First-principles data

We ran r²SCAN on Co3Ni2Zn (P4/mmm, no. 123) and found that its atomic volume is 11.0 Å³ per atom.
We ran r²SCAN on ZrFeNi4 (F-43m) and found that its atomic volume is 12.6 Å³ per atom.
When lanthanum borate (P2_12_12_1, no. 19) (spin-restricted) is calculated with GGA-PBE, the atomic volume is 14.0 Å³ per atom. As measured, LaBO3 (Pnma) has a volume of 12.39 Å³/atom (296 K, diffraction).
We ran r²SCAN on VNiOs2 (Cmcm, no. 63) and found that its atomic volume is 12.8 Å³ per atom.
We ran r²SCAN+rVV10 on AuTeI3 (C2/m) and found that its atomic volume is 38.2 Å³ per atom.
We ran r²SCAN on BaSrBr2F2 (P4mm) and found that its atomic volume is 23.7 Å³ per atom.
We ran r²SCAN on MnFe3Ge2 (P-62m, no. 189) and found that its atomic volume is 12.8 Å³ per atom.
When Lu3Ni2Pb4 (P-6, no. 174) is calculated with r²SCAN, the atomic volume is 22.7 Å³ per atom.
We ran GGA-PBEsol on chromium(II) selenide (P4/nmm, no. 129) and found that its atomic volume is 18.5 Å³ per atom. Experiment gives CrSe (P63/mmc) a volume of 17.97 Å³/atom (diffraction).
We ran r²SCAN on KPO3 (R3m) and found that its atomic volume is 16.0 Å³ per atom. In the lab, KPO3 (Pnma) shows a volume of 17.11 Å³/atom (diffraction).
We ran r²SCAN on Lu2Fe3Si (P63/mmc) and found that its atomic volume is 15.6 Å³ per atom.
We ran GGA-PBE on WRuP (Pnma, no. 62) and found that its atomic volume is 13.7 Å³ per atom.
When ScNi4Si (Cmmm, no. 65) is calculated with r²SCAN, the atomic volume is 12.5 Å³ per atom.
We ran GGA-PBE on Cs2KGdH6 (Fm-3m, no. 225) and found that its atomic volume is 23.3 Å³ per atom.
We ran r²SCAN on MoRhAs (Pnma) and found that its atomic volume is 14.7 Å³ per atom.
We ran r²SCAN on KIr2Si2 (I4/mmm) and found that its atomic volume is 18.5 Å³ per atom.
When Ag3FeCl6 (R-3, no. 148) is calculated with r²SCAN+rVV10, the atomic volume is 21.9 Å³ per atom.
We ran r²SCAN on BeAlF5 (P4/n) and found that its atomic volume is 9.8 Å³ per atom.
When PrMg2Rh2Zn2 (P4_2/mnm, no. 136) is calculated with r²SCAN, the atomic volume is 17.8 Å³ per atom.
When barium digermanide (Imma, no. 74) is calculated with r²SCAN, the atomic volume is 28.4 Å³ per atom. Experiment gives BaGe2 (I41/amd) a volume of 27.93 Å³/atom (diffraction).
We ran r²SCAN on NaBa2N (P6_3/mmc, no. 194) and found that its atomic volume is 36.6 Å³ per atom.
We ran r²SCAN+rVV10 on Co2O2(SO4)·3H2O (P-1, no. 2) and found that its atomic volume is 8.5 Å³ per atom.
When Sr2CdAs2 (Cmc2_1, no. 36) is calculated with r²SCAN+rVV10, the atomic volume is 28.5 Å³ per atom. In experiments on Sr2CdAs2 (Cmc21), the volume is 28.52 Å³/atom (150 K, diffraction).
When CaCrO3 (Pnma, no. 62) is calculated with r²SCAN+U, the atomic volume is 10.5 Å³ per atom.
We ran r²SCAN on La2AlMoO6 (P2_1/c, no. 14) and found that its atomic volume is 12.1 Å³ per atom.
We ran r²SCAN+D4 on H2PO2Cl (P1, no. 1) and found that its atomic volume is 15.1 Å³ per atom.
When Fe3Al (P63/mmc) is calculated with GGA-PBE, the atomic volume is 12.1 Å³ per atom.
We ran HSE on cadmium cyanamide (R-3m, no. 166) and found that its atomic volume is 13.3 Å³ per atom. Experimentally, it has a volume of 13.10 Å³/atom (diffraction).
When Ba2AuAs (Pmn2_1, no. 31) is calculated with r²SCAN, the atomic volume is 33.4 Å³ per atom.
When BaAu2ThO4 (C2/m) is calculated with HSE, the atomic volume is 20.6 Å³ per atom.
When LuCuAu (Imm2, no. 44) is calculated with r²SCAN, the atomic volume is 18.6 Å³ per atom.
When KCuSe (P4/nmm, no. 129) is calculated with r²SCAN, the atomic volume is 22.8 Å³ per atom. As measured, KCuSe (P63/mmc) has a volume of 24.06 Å³/atom (diffraction).